Computed values

Compound, Space group, Functional, Result, experiment
Ga2 Sr1 Te4, Cccm, QSGW with the vertex, vertex-corrected QSGW band gap 1.64 eV; Eg^dir (QSGW + vertex) 1.83 eV, "Ga2 Sr1 Te4 (I4/mcm): band gap = 0.93 eV (powder, 295 K, diffuse reflectance)"
Ag3 Cu1 O32 Ta12, P222, HSE06 hybrid DFT, theoretical electronic band gap Eg with SOC included 2.78 eV; density ρ 9.63 g/cm^3; formation energy ΔEcp relative to the most competing phases 46 meV/atom, -